Formula, Symmetry, System, Theory, Result, observed
TiNb4Te8, P63/mmc, "double counting: fixed, bands: r2scan, kelvin: 600", "r2SCAN+DMFT at 600 K with a fixed double counting, paramagnetic", DMFT spectral gap in the paramagnetic state 0.0 eV; maximum single-axis long-lived local moment of the paramagnetic phase from DMFT 0.78 μ_B; maximum DMFT instantaneous local moment √⟨m_z²⟩ 1.74 μ_B, -
B2Fe5Si, "I4/mcm, tetragonal", "u: 7.1, double counting: fixed, bands: r2scan, kelvin: 600", "r2SCAN+DMFT at 600 K with U = 7.1 eV and a fixed double counting, paramagnetic", DMFT spectral gap in the paramagnetic state 0.0 eV; maximum single-axis long-lived local moment of the paramagnetic phase from DMFT 0.79 μ_B; maximum DMFT instantaneous local moment √⟨m_z²⟩ 1.88 μ_B, "B2Fe5Si (I4/mcm): band gap 0 eV (metallic, no gap)"
CoGePd, "Cmcm, orthorhombic", "double counting: fixed, bands: pbesol, kelvin: 600", "PBEsol+DMFT at 600 K with a fixed double counting, paramagnetic", DMFT spectral gap in the paramagnetic state 0.0 eV; DMFT mass renormalization 2.24; DMFT Sommerfeld coefficient per mole of formula units 21.4 mJ/(mol K²); maximum single-axis long-lived local moment of the paramagnetic phase from DMFT 0.69 μ_B; maximum DMFT instantaneous local moment √⟨m_z²⟩ 1.51 μ_B, -
Fe8NbZr3, "P-4m2, tetragonal", "double counting: fixed, bands: r2scan, kelvin: 600", "r2SCAN+DMFT at 600 K with a fixed double counting, paramagnetic", DMFT spectral gap in the paramagnetic state 0.0 eV; maximum DMFT instantaneous local moment √⟨m_z²⟩ 1.97 μ_B, -
FeMn5Si2Ti4, "P2/m, monoclinic", "double counting: fixed, bands: pbesol, kelvin: 600", "PBEsol+DMFT at 600 K with a fixed double counting, paramagnetic", DMFT spectral gap in the paramagnetic state 0.0 eV; DMFT mass renormalization 2.11; DMFT Sommerfeld coefficient per mole of formula units 89.3 mJ/(mol K²); maximum single-axis long-lived local moment of the paramagnetic phase from DMFT 1.05 μ_B; maximum DMFT instantaneous local moment √⟨m_z²⟩ 2.28 μ_B, -
CoNi5, "P-62m, hexagonal", "j: 1.0, double counting: fixed, bands: r2scan, kelvin: 600", "r2SCAN+DMFT at 600 K with J = 1 eV and a fixed double counting, paramagnetic", DMFT spectral gap in the paramagnetic state 0.0 eV; maximum single-axis long-lived local moment of the paramagnetic phase from DMFT 1.27 μ_B; maximum DMFT instantaneous local moment √⟨m_z²⟩ 1.75 μ_B, -
Mn2Fe5GaN8, Cmm2, -, "r2SCAN+DMFT at 600 K, paramagnetic", DMFT spectral gap in the paramagnetic state 0.0 eV, -
Co3Ni, "Pm-3m, cubic", "double counting: fixed, bands: r2scan, kelvin: 600", "r2SCAN+DMFT at 600 K with a fixed double counting, paramagnetic", DMFT spectral gap in the paramagnetic state 0.0 eV; maximum single-axis long-lived local moment of the paramagnetic phase from DMFT 0.71 μ_B, -
Mn3SiTiZr, "P63mc, hexagonal", "double counting: fixed, bands: pbesol, kelvin: 600", "PBEsol+DMFT at 600 K with a fixed double counting, paramagnetic", DMFT spectral gap in the paramagnetic state 0.0 eV; DMFT mass renormalization 2.28; DMFT Sommerfeld coefficient per mole of formula units 38.8 mJ/(mol K²); maximum single-axis long-lived local moment of the paramagnetic phase from DMFT 1.16 μ_B; maximum DMFT instantaneous local moment √⟨m_z²⟩ 2.35 μ_B, -
Cr4HfZr, "F-43m, cubic", "double counting: fixed, bands: pbesol, kelvin: 600", "PBEsol+DMFT at 600 K with a fixed double counting, paramagnetic", DMFT spectral gap in the paramagnetic state 0.0 eV; DMFT mass renormalization 1.21; DMFT Sommerfeld coefficient per mole of formula units 9.3 mJ/(mol K²); maximum single-axis long-lived local moment of the paramagnetic phase from DMFT 0.13 μ_B; maximum DMFT instantaneous local moment √⟨m_z²⟩ 2.03 μ_B, -
Cr3Mn2, P-421m, -, "r2SCAN+DMFT at 600 K with a fixed double counting, paramagnetic", DMFT spectral gap in the paramagnetic state 0.0 eV; maximum DMFT instantaneous local moment √⟨m_z²⟩ 2.52 μ_B; maximum single-axis long-lived local moment of the paramagnetic phase from DMFT 1.36 μ_B, -
MnNb15O11, "P4/mmm, tetragonal", "double counting: following, bands: pbesol, kelvin: 600", "PBEsol+DMFT at 600 K, paramagnetic", DMFT spectral gap in the paramagnetic state 0.0 eV; DMFT local moment m_loc on long timescales 3.47 μ_B; DMFT instantaneous local magnetic moment 3.75 μ_B, -
Mn3PtSi4, "R3, rhombohedral", "double counting: fixed, bands: r2scan, kelvin: 600", "r2SCAN+DMFT at 600 K with a fixed double counting, paramagnetic", DMFT spectral gap in the paramagnetic state 0.0 eV; maximum single-axis long-lived local moment of the paramagnetic phase from DMFT 0.48 μ_B; maximum DMFT instantaneous local moment √⟨m_z²⟩ 1.86 μ_B, -
CrFeP, "P-62m, hexagonal", "double counting: fixed, bands: r2scan, kelvin: 600", "r2SCAN+DMFT at 600 K with a fixed double counting, paramagnetic", DMFT spectral gap in the paramagnetic state 0.0 eV; DMFT local moment m_loc on long timescales 1.45 μ_B; DMFT instantaneous local magnetic moment 2.4 μ_B, -
FeGaGeMoRu3Ti, "P4/nmm, tetragonal", "double counting: fixed, bands: pbesol, kelvin: 600", "PBEsol+DMFT at 600 K with a fixed double counting, paramagnetic", DMFT spectral gap in the paramagnetic state 0.0 eV; DMFT mass renormalization 1.69; DMFT Sommerfeld coefficient per mole of formula units 19.2 mJ/(mol K²); maximum single-axis long-lived local moment of the paramagnetic phase from DMFT 0.52 μ_B; maximum DMFT instantaneous local moment √⟨m_z²⟩ 1.76 μ_B, -
BV8, "Cmcm, orthorhombic", "double counting: fixed, bands: r2scan, kelvin: 600", "r2SCAN+DMFT at 600 K with a fixed double counting, paramagnetic", DMFT spectral gap in the paramagnetic state 0.0 eV; DMFT mass renormalization 1.29; DMFT Sommerfeld coefficient per mole of formula units 38.3 mJ/(mol K²); maximum single-axis long-lived local moment of the paramagnetic phase from DMFT 0.30 μ_B; maximum DMFT instantaneous local moment √⟨m_z²⟩ 1.90 μ_B, -
YCoC, P42/mmc, "double counting: fixed, bands: r2scan, kelvin: 600", "r2SCAN+DMFT at 600 K with a fixed double counting, paramagnetic", DMFT spectral gap in the paramagnetic state 0.0 eV; maximum single-axis long-lived local moment of the paramagnetic phase from DMFT 0.44 μ_B; maximum DMFT instantaneous local moment √⟨m_z²⟩ 1.46 μ_B, "YCoC (P42/mmc): band gap 0 eV (a metal, no gap)"
Fe3GaSi2Ti3, "P-62m, hexagonal", "double counting: fixed, bands: pbesol, kelvin: 600", "PBEsol+DMFT at 600 K with a fixed double counting, paramagnetic", DMFT spectral gap in the paramagnetic state 0.0 eV; DMFT mass renormalization 2.23; DMFT Sommerfeld coefficient per mole of formula units 59.3 mJ/(mol K²); maximum single-axis long-lived local moment of the paramagnetic phase from DMFT 0.84 μ_B; maximum DMFT instantaneous local moment √⟨m_z²⟩ 1.92 μ_B, -
Fe6MoTi2, "P-62m, hexagonal", -, "PBEsol+DMFT at 600 K with a fixed double counting, paramagnetic", DMFT spectral gap in the paramagnetic state 0.0 eV; DMFT mass renormalization 1.87; DMFT Sommerfeld coefficient per mole of formula units 72.1 mJ/(mol K²); maximum DMFT instantaneous local moment √⟨m_z²⟩ 2.01 μ_B; maximum single-axis long-lived local moment of the paramagnetic phase from DMFT 0.86 μ_B, -
Bi2MnZr6, "P-62m, hexagonal", "double counting: fixed, bands: pbesol, kelvin: 600", "PBEsol+DMFT at 600 K with a fixed double counting, paramagnetic", DMFT spectral gap in the paramagnetic state 0.0 eV; DMFT mass renormalization 1.36; DMFT Sommerfeld coefficient per mole of formula units 38.9 mJ/(mol K²); maximum single-axis long-lived local moment of the paramagnetic phase from DMFT 1.19 μ_B; maximum DMFT instantaneous local moment √⟨m_z²⟩ 2.34 μ_B, -
CoZn, "P4/mmm, tetragonal", "double counting: fixed, bands: r2scan, kelvin: 600", "r2SCAN+DMFT at 600 K with a fixed double counting, paramagnetic", DMFT spectral gap in the paramagnetic state 0.0 eV, -
C27FeHf6Ti20, "Fm-3m, cubic", "double counting: fixed, bands: r2scan, kelvin: 600", "r2SCAN+DMFT at 600 K with a fixed double counting, paramagnetic", DMFT spectral gap in the paramagnetic state 0.0 eV; maximum single-axis long-lived local moment of the paramagnetic phase from DMFT 1.08 μ_B; maximum DMFT instantaneous local moment √⟨m_z²⟩ 1.91 μ_B, -
Ti3Mn4Al, Im-3m, "double counting: fixed, bands: r2scan, kelvin: 600", "r2SCAN+DMFT at 600 K with a fixed double counting, paramagnetic", DMFT spectral gap in the paramagnetic state 0.0 eV; maximum single-axis long-lived local moment of the paramagnetic phase from DMFT 0.68 μ_B; maximum DMFT instantaneous local moment √⟨m_z²⟩ 1.97 μ_B, -
BeFe2NiSc4, "R-3m, rhombohedral", "double counting: fixed, bands: pbesol, kelvin: 600", "PBEsol+DMFT at 600 K with a fixed double counting, paramagnetic", DMFT spectral gap in the paramagnetic state 0.0 eV; DMFT mass renormalization 1.54; DMFT Sommerfeld coefficient per mole of formula units 32.5 mJ/(mol K²); maximum single-axis long-lived local moment of the paramagnetic phase from DMFT 0.77 μ_B; maximum DMFT instantaneous local moment √⟨m_z²⟩ 1.94 μ_B, -
Nb3Mn3ZnSi2, P-62m, "double counting: fixed, bands: r2scan, kelvin: 600", "r2SCAN+DMFT at 600 K with a fixed double counting, paramagnetic", DMFT spectral gap in the paramagnetic state 0.0 eV; maximum single-axis long-lived local moment of the paramagnetic phase from DMFT 0.86 μ_B; maximum DMFT instantaneous local moment √⟨m_z²⟩ 2.24 μ_B, -
V4Pd, I4/m, "double counting: fixed, bands: pbesol, kelvin: 600", "PBEsol+DMFT at 600 K with a fixed double counting, paramagnetic", DMFT spectral gap in the paramagnetic state 0.0 eV; DMFT mass renormalization 1.28; DMFT Sommerfeld coefficient per mole of formula units 17.8 mJ/(mol K²); maximum single-axis long-lived local moment of the paramagnetic phase from DMFT 0.26 μ_B; maximum DMFT instantaneous local moment √⟨m_z²⟩ 1.90 μ_B, -
Co2NbSn, "I4/mmm, tetragonal", "double counting: fixed, bands: r2scan, kelvin: 600", "r2SCAN+DMFT at 600 K with a fixed double counting, paramagnetic", DMFT spectral gap in the paramagnetic state 0.0 eV; maximum single-axis long-lived local moment of the paramagnetic phase from DMFT 0.40 μ_B; maximum DMFT instantaneous local moment √⟨m_z²⟩ 1.67 μ_B, -
C16CrTi15, "Im-3m, cubic", "double counting: fixed, bands: pbesol, kelvin: 600", "PBEsol+DMFT at 600 K with a fixed double counting, paramagnetic", DMFT spectral gap in the paramagnetic state 0.0 eV; DMFT mass renormalization 1.49; DMFT Sommerfeld coefficient per mole of formula units 38.5 mJ/(mol K²); maximum single-axis long-lived local moment of the paramagnetic phase from DMFT 1.11 μ_B; maximum DMFT instantaneous local moment √⟨m_z²⟩ 2.14 μ_B, -
Co2NiPt, "P4/mmm, tetragonal", "u: 7.3, double counting: fixed, bands: r2scan, kelvin: 600", "r2SCAN+DMFT at 600 K with U = 7.3 eV and a fixed double counting, paramagnetic", DMFT spectral gap in the paramagnetic state 0.0 eV; maximum single-axis long-lived local moment of the paramagnetic phase from DMFT 0.96 μ_B; maximum DMFT instantaneous local moment √⟨m_z²⟩ 1.66 μ_B, -
As4Ba2Fe3Ir, "C222, orthorhombic", "double counting: fixed, bands: r2scan, kelvin: 600", "r2SCAN+DMFT at 600 K with a fixed double counting, paramagnetic", DMFT spectral gap in the paramagnetic state 0.0 eV, -
FePd2Se2, "Ibam, orthorhombic", "double counting: fixed, bands: pbesol, kelvin: 600", "PBEsol+DMFT at 600 K with a fixed double counting, paramagnetic", DMFT spectral gap in the paramagnetic state 0.0 eV; DMFT mass renormalization 1.75; DMFT Sommerfeld coefficient per mole of formula units 9.9 mJ/(mol K²); maximum single-axis long-lived local moment of the paramagnetic phase from DMFT 0.71 μ_B; maximum DMFT instantaneous local moment √⟨m_z²⟩ 1.94 μ_B, -
GeMn3Zr2, "P63/mmc, hexagonal", "double counting: fixed, kelvin: 600", "r2SCAN+DMFT at 600 K with a fixed double counting, paramagnetic", DMFT spectral gap in the paramagnetic state 0.0 eV; maximum single-axis long-lived local moment of the paramagnetic phase from DMFT 1.60 μ_B; maximum DMFT instantaneous local moment √⟨m_z²⟩ 2.57 μ_B, -